First-principles data

We ran BLYP on cubic KTaO3 and found that its unit-cell parameter a is 4.057 Å. In the lab, KTaO3 (Pm-3m) shows a = 3.989 Å (perovskite, cubic, 298 K). When Ba4Ga4SnSe12 (P-421c) is calculated with vdW-DF3-opt2, the heat of formation is -1.2 eV atom⁻¹. When MnSn2 (I4/mcm) is calculated with AM05, the unit-cell parameter a is 6.491 Å and the unit-cell parameter c is 5.312 Å. Measurements on it find a = 6.66 Å (tI12). When LiCuVO4 (Imma) is calculated with RPBE (remark: it relaxed far from the starting structure; of the electrons alone, at long wavelengths), the refractive index is 2.26 and the refractive index anisotropy (Δn) is 0.506. When TlBiS2 (R-3m) is calculated with r²SCAN0, the calculated energy gap is 1.7 eV. Measurements on it find a band gap of 0.4 eV. We ran r²SCAN with spin-orbit coupling on orthorhombic Sb2Se3 (Pnma) (geometry from r2SCAN plus rVV10 nonlocal correlation) (remark: by independent particles and with the shift to HSE06's gap) and found that its high-frequency relative permittivity is 15.3. When it is measured, the electronic permittivity is 13.7 (in the basal plane). When L12 YPd3 (Pm-3m) is calculated with BEEF-vdW, the atomic volume is 18 Å³ per atom. As measured, YPd3 (Pm-3m) has a volume of 16.74 Å³/atom (diffraction). When LaTe3 (Cmcm) is calculated with LAK, the unit-cell parameter a is 4.505 Å, the length of lattice vector b is 27.965 Å and the unit-cell parameter c is 4.467 Å. When it is measured, a = 4.404, c = 4.421 Å (single crystal, synchrotron X-ray diffraction, on the paper's own axes). When Ca3Ga3TaSi2O14 (P321) is calculated with r2SCAN, the cohesive energy E_coh is 6.00 eV atom⁻¹. We ran rev-vdW-DF2 on NaIn(TeO3)2 (Pbca) and found that its heat of formation is -1.4 eV atom⁻¹. We ran r2SCAN on GdCd4O(BO3)3 (Cm) and found that its atomic volume is 12 Å³ per atom. Experimentally, GdCd4O(BO3)3 (Cm) has a volume of 12.04 Å³/atom (293 K, diffraction). We ran G₀W₀@r²SCAN on rhombohedral CsGeI3 (geometry from r2SCAN plus rVV10 nonlocal correlation) and found that its calculated energy gap is 1.4 eV. In the lab, CsGeI3 (R3m) shows a band gap of 1.6 eV. We ran r²SCAN+D4 on NaCrSi2O6 (C2/c) and found that its shear modulus (isotropic average) is 81.1 GPa, its effective isotropic Young modulus Y is 203 GPa, its Poisson coefficient ν in the isotropic approximation is 0.250, its elastic tensor component C11 is 238 GPa, its elastic tensor component C12 is 94.9 GPa and its elastic tensor component C13 is 61.6 GPa. We ran HSE06 on 2H-MoSe2 (remark: of the electrons alone, at long wavelengths) and found that its refractive index is 3.25 and its refractive index anisotropy (Δn) is 1.66. Experimentally, it has a refractive index of 4.83 (2H, at 750 nm, Kramers-Kronig reflectivity) and a size of the birefringence of 1.44 (layered, uniaxial, at 1550 nm, optically negative, spectroscopic ellipsometry). We ran PBE on Ba2SmInSe5 (Cmc21) and found that its heat of formation is -1.6 eV atom⁻¹. When YAH (YAlO3) is calculated with revPBE, the atomic volume is 12 Å³ per atom. As measured, YAlO3 (P63/mmc) has a volume of 12.34 Å³/atom (diffraction). We ran QSGW with the vertex on B2 CsI (geometry from r2SCAN plus rVV10 nonlocal correlation) and found that its calculated Eg (direct) is 6.46 eV. When it is measured, the band gap is 6.3 eV (B2 (CsCl-type)). When AlB2-type UB2 is calculated with SCAN, the atomic volume is 11 Å³ per atom. Experiment gives UB2 (P6/mmm) a volume of 11.28 Å³/atom (diffraction). We ran LAK on TbVO4 (I41/amd) and found that its unit-cell parameter a is 7.188 Å and its unit-cell parameter c is 6.355 Å. In experiments on it, a = 7.177, c = 6.326 Å (powder). When CoPS3 (C2/m) is calculated with vdW-DF2, the local spin moment on Co is 1.00 Bohr magnetons. In the lab, CoPS3 (C2/m) shows an ordered moment of 3.36 μB (for Co, at 4 K, by neutron diffraction, on a single crystal). When rhombohedral PrAlO3 is calculated with RPBE, the shear modulus (isotropic average) is 111 GPa, the effective isotropic Young modulus Y is 273 GPa, the Poisson coefficient ν in the isotropic approximation is 0.233, the elastic tensor component C11 is 328 GPa, the elastic tensor component C12 is 107 GPa and the elastic tensor component C13 is 76.9 GPa. When β-SiC is calculated with optB88-vdW, the elastic tensor component C33 is 386 GPa, the elastic tensor component C44 is 243 GPa and the elastic tensor component C66 is 243 GPa. In the lab, it shows a C44 of 256 GPa (zinc blende (3C, beta), quoted earlier experiment). We ran LDA on stannite Cu2CoSnS4 (remark: in its own antiferromagnetic order) and found that its net magnetic moment μ is 0.0 μ_B/atom. When B2 YRh is calculated with MS2, the atomic volume is 20 Å³ per atom. In the lab, it shows a volume of 19.77 Å³/atom (diffraction).